Simulation summary

Q: What does SevenNet-l3i5 (machine-learned potential) give for ZrVC2 (space group P4/mmm)?
A: The bulk modulus K is 234 GPa.

Q: What does PET-OMat-S (machine-learned potential) give for CuZnS2 (space group P-4m2)?
A: The bulk modulus K is 75 GPa.

Q: What does GFN1-xTB (tight binding) give for SiGe (space group P63/mmc)?
A: The bulk modulus K is 104 GPa.

Q: What does MACE-MPA-0 (machine-learned potential) give for Pd2Si (space group I4/mmm) (remark: doubtful)?
A: The bulk modulus K is 137 GPa.

Q: What does PBEsol give for GeHfO4 (space group Cmmm)?
A: The bulk modulus K is 228 GPa.
Experimentally, GeHfO4 (I41/a) has a bulk modulus of 242 GPa (high-pressure angle-dispersive powder X-ray diffraction).

Task: estimate the MACE-MPA-0 (machine-learned potential) result for Ta3IrSi4 (space group Pm) (remark: doubtful: it relaxed to a cell whose proportions differ from the given one's by over 8%).
Answer: bulk modulus K 182 GPa

Task: estimate the PBEsol result for CuAlC2O6 (space group R-3).
Answer: bulk modulus K 110 GPa

Q: What does MACE-MPA-0 (machine-learned potential) give for Ag6InSn (space group P4/mmm)?
A: The bulk modulus K is 67 GPa.

Q: What does PET-MAD-S 1.6 (machine-learned potential) give for ZrVSiGe (space group Pm)?
A: The bulk modulus K is 139 GPa.

Task: estimate the rigid-ion Morse (force field) result for Mg2TiSiO6 (space group R3).
Answer: bulk modulus K 177 GPa

Q: What does MACE-MPA-0 (machine-learned potential) give for Ni6CdAlC2 (space group P4/mmm)?
A: The bulk modulus K is 179 GPa.

Task: estimate the MACE-MPA-0 (machine-learned potential) result for Hg3S2Te (space group I4/mmm).
Answer: bulk modulus K 55 GPa

Q: What does PET-MAD-S 1.6+D3(BJ) (machine-learned potential) give for Ga2SeS (space group P-3m1)?
A: The bulk modulus K is 37 GPa.

Task: estimate the PBE result for Cd3SnTe4 (space group P4/mmm).
Answer: bulk modulus K 45 GPa

Task: estimate the PET-OMat-S (machine-learned potential) result for YPd3 (space group Pm-3m) (same cell size and shape as YAl3).
Answer: bulk modulus K 75 GPa

Q: What does SevenNet-0 (machine-learned potential) give for RuCoPtRh (space group P4mm)?
A: The bulk modulus K is 149 GPa.

Q: What does PET-MAD-S 1.6+D3(BJ) (machine-learned potential) give for KHgSb (space group P63/mmc)?
A: The bulk modulus K is 26 GPa.

Q: What does SevenNet-0 (machine-learned potential) give for Cd3SSeTe (space group P3m1) (same cell size and shape as Hg3SSeTe)?
A: The bulk modulus K is 35 GPa.

Task: estimate the MACE-MPA-0 (machine-learned potential) result for CdSc2O4 (space group Fd-3m).
Answer: bulk modulus K 132 GPa

Task: estimate the MACE-MPA-0 (machine-learned potential) result for Co2NiAg2CuAl6 (space group Pmm2).
Answer: bulk modulus K 131 GPa

Q: What does PBEsol give for AgBeAs (space group P63/mmc) (remark: doubtful)?
A: The bulk modulus K is 110 GPa.

Task: estimate the PBEsol result for β-NiAl.
Answer: bulk modulus K 173 GPa
Experiment gives it a bulk modulus of 158 GPa.

Q: What does MACE-MPA-0+D3(BJ) (machine-learned potential) give for In3Ga5TeSe7 (space group Cm)?
A: The bulk modulus K is 33 GPa.

Task: estimate the PET-OMat-S (machine-learned potential) result for Al2PAs (space group Cm).
Answer: bulk modulus K 74 GPa